Computed values

r2SCAN predicts that BiGaO3 (P4mm, #99) (non-spin-polarized) has a mass per unit volume of 8.47 g/cm^3 and a cohesive energy of 4.40 eV per atom. r2SCAN predicts that CoMn2TaO6 (P1) has a volume per atom of 10.9 Å^3/atom. HISS gives AlP (Pbca) a band gap calculated with HISS of 3.10 eV and a calculated Eg^dir − Eg (HISS) of 0.23 eV. Experimentally, AlP (F-43m) has a band gap of 2.45 eV (300 K, indirect absorption edge). r2SCAN+rVV10 predicts that CsAgF5 (P4/nmm) has a volume per atom of 18.2 Å^3/atom.